DFT results

According to revTPSS, Li2BiSbS4 (P4/mmm) ((1,1) superlattice) has a volume per atom of 21 Å³/atom.
According to optB86b-vdW, a 2D slab of InTe (two monolayers stacked with a 180° twist, tellurium over hollow sites) has a theoretical band-gap energy of 0.9 eV.
According to GFN1-xTB (tight binding), WSeS (P-6m2) (4 + 4 superlattice) has a mh* (harmonic average over directions) of 0.723 m_e.
At the DFT (LDA) level, Pb2CGe (P6_3mc) shows an enthalpy of formation of 1.1 eV atom⁻¹.
According to DFT-r2SCAN, a sheet of PbCl2 has an electron affinity χ of 4.1 eV.
At the DFT-PBEsol level, Cs2AgAuO2 (Amm2) (2 + 2 superlattice) shows an enthalpy of formation of -0.8 eV atom⁻¹.
At the DFT-PBE level, NiPd (P4/nmm) ((4,4) superlattice) shows a volume per atom of 13 Å³/atom.
At the DFT-PBEsol level, GaNiZn2Sb2 (P-4m2) ((2,2) superlattice) shows a calculated density of 7.118 g/cc, an avg. NN distance rNN of 2.630 Å, an a-axis length of 4.144 Å, a c of 13.66 Å, a Ni–neighbour distance averaged over the 8 closest atoms of 2.537 Å and a Ga–neighbour distance averaged over the 8 closest atoms of 2.846 Å.
At the DFT-PBEsol level, LaZn2 (P6/mmm) shows an enthalpy of formation of -0.3 eV atom⁻¹. When LaZn2 (Imma) is measured, the formation enthalpy is -101 kJ/mol (give or take 0.061, at 298 K, by solution calorimetry in tin).
At the DFT-PBEsol level, PtRuNi2Ge4 (Pm) (remark: doubtful: it relaxed to a cell whose proportions differ from the given one's by over 8%) shows a DOS within ~0.4 eV of EF of 0.400 states/eV per atom.
At the vdW-DF-cx level, Zn3Cd3S2Se2Te2 (Pc) ((2,2) superlattice) shows a volume per atom of 26 Å³/atom.
According to DFT (LDA), TaWN (R3m) ((1,1) superlattice) has a calculated density of 17.10 g/cc, an avg. NN distance rNN of 2.139 Å, an a-axis length of 2.893 Å, a c of 15.22 Å, a Ta–neighbour distance averaged over the 3 closest atoms of 2.171 Å and a W–neighbour distance averaged over the 3 closest atoms of 2.123 Å.
According to DFT-PBE, Fe4Co2AgAu (Pmmm) ((2,2) superlattice) has a DOS within ~0.4 eV of EF of 0.821 states/eV per atom, a spin polarization near the Fermi level of -57.81 % and a largest local magnetic moment (spin contribution) of 2.707 Bohr magnetons.
At the DFT (LDA) level, a 2D slab of InGaSSe (double layer, interlayer rotation 180°, S at the Ga top site) (remark: doubtful) shows an electron affinity χ of 4.4 eV.
According to rSCAN, TiVCo4Sn2 (P4/mmm) ((1,1) superlattice) (remark: doubtful: it includes the strain energy of another functional's geometry) has an enthalpy of formation of -0.2 eV atom⁻¹.
At the DFT-PBE level, Ba4TeSe3 (Pm-3m) shows an a-axis length of 6.785 Å, a calculated density of 4.858 g/cc, an avg. NN distance rNN of 3.392 Å and a Ba–neighbour distance averaged over the 6 closest atoms of 3.392 Å.
At the DFT-HSE06 level, TiSnO4 (Cmmm) ((1,1) superlattice) shows a theoretical band-gap energy of 3.2 eV.
According to r²SCAN+rVV10, a sheet of IrO2 has a work function of 6.7 eV.
At the DFT-PBE level, PdRh (Pmmn) ((2,2) superlattice) shows a volume per atom of 15 Å³/atom.
At the SevenNet-0 (machine-learned potential) level, CrMoN2 (P6_3/mmc) shows a volume per atom of 9 Å³/atom.
At the PBE+D2 level, PdNiSeTe (P3m1) shows a DOS within ~0.4 eV of EF of 0.623 states/eV per atom.
At the DFT-PBEsol level, In2B2N2SbAs (R3m) ((2,2) superlattice) shows a volume per atom of 16 Å³/atom.
At the DFT-PBE level, CoNiCu2 (P2/c) ((2,2) superlattice) shows a net magnetization of 0.5 Bohr magnetons per atom.
At the PET-OMat-S (machine-learned potential) level, Zn4S2TeSe (P-4m2) ((1,1) superlattice) shows a Voigt–Reuss–Hill shear modulus of 27.19 GPa, a polycrystalline Young's modulus (Hill) of 70.31 GPa, an elastic constant C11 of 103.0 GPa, an elastic constant C12 of 22.92 GPa, an elastic constant C13 of 44.87 GPa and an elastic constant C33 of 78.31 GPa.